{"compound": "rhombohedral W₇Co₆ (101̄1)", "space_group": "R3̄m, No. 166", "system": "12.2 Å film", "method": "r²SCAN", "WF [eV]": 4.62}
{"compound": "monoclinic NiWO₄", "space_group": "P2/c, No. 13", "method": "r²SCAN", "largest atomic spin magnetic moment [μ_B]": 1.671, "expt.": "ordered moment 2.25 μB (for Ni, by neutron diffraction, on a single crystal)"}
{"compound": "monoclinic SrGe₂I₆", "space_group": "C2/m, No. 12", "method": "vdW-DF2", "harmonic average of the effective mass of holes over crystal directions [m_0]": 1.099}
{"compound": "cubic YMnCo₄", "space_group": "F4̄3m, No. 216", "system": "rhenium atom occupying a manganese lattice site, 1 in 4", "method": "r²SCAN", "remark": "doubtful", "total magnetization of the cell [μ_B]": 38.72}